When BaNaSi2O6 (space group Fm-3m) is calculated with a learned potential, at 300 K with vibrations, on a structure that the potential relaxed and DFT didn't, the volume at 300 K with vibrations by a learned potential is 9.94 Å³ per atom. We ran a learned potential, at 300 K with vibrations, on a structure that the potential relaxed and DFT didn't on filled skutterudite Os4CaSb12 and found that its volume at 300 K with vibrations by a learned potential is 23.93 Å³ per atom. We ran a learned potential, at 300 K with vibrations, on a structure that the potential relaxed and DFT didn't on Ga2CuTi (space group P4/mmm) and found that its volume at 300 K with vibrations by a learned potential is 14.60 Å³ per atom. When TaN (P-62m) is measured, the volume is 11.34 Å³/atom (diffraction). When tantalum(III) nitride (space group P-62m) is calculated with a learned potential, at 300 K with vibrations, on a structure that the potential relaxed and DFT didn't, the volume at 300 K with vibrations by a learned potential is 11.36 Å³ per atom. We ran a learned potential, at 300 K with vibrations, on a structure that the potential relaxed and DFT didn't on SnYLuC (space group P63mc) and found that its volume at 300 K with vibrations by a learned potential is 21.41 Å³ per atom. We ran a learned potential, at 300 K with vibrations, on a structure that the potential relaxed and DFT didn't on Zn3Hg4Tm2 (space group C2/m) and found that its volume at 300 K with vibrations by a learned potential is 20.01 Å³ per atom. When Pd3Ba4 (space group I-43d) is calculated with a learned potential, at 300 K with vibrations, on a structure that the potential relaxed and DFT didn't, the volume at 300 K with vibrations by a learned potential is 32.98 Å³ per atom. When Ni3MgCa2N3 (space group Amm2) is calculated with a learned potential, at 300 K with vibrations, on a structure that the potential relaxed and DFT didn't, the volume at 300 K with vibrations by a learned potential is 14.63 Å³ per atom. Measurements on SnSc3B (Pm-3m) find a volume of 19.10 Å³/atom (diffraction). When SnSc3B (space group Pm-3m) is calculated with a learned potential, at 300 K with vibrations, on a structure that the potential relaxed and DFT didn't, the volume at 300 K with vibrations by a learned potential is 19.98 Å³ per atom. We ran a learned potential, at 300 K with vibrations, on a structure that the potential relaxed and DFT didn't on La4AlSe3 (space group Pm-3m) and found that its volume at 300 K with vibrations by a learned potential is 28.71 Å³ per atom. When Ni3LiO4 (space group Pm-3m) is calculated with a learned potential, at 300 K with vibrations, on a structure that the potential relaxed and DFT didn't, the volume at 300 K with vibrations by a learned potential is 8.53 Å³ per atom. When Cu2HgCdIn2 (space group Pmma) is calculated with a learned potential, at 300 K with vibrations, on a structure that the potential relaxed and DFT didn't, the volume at 300 K with vibrations by a learned potential is 20.36 Å³ per atom.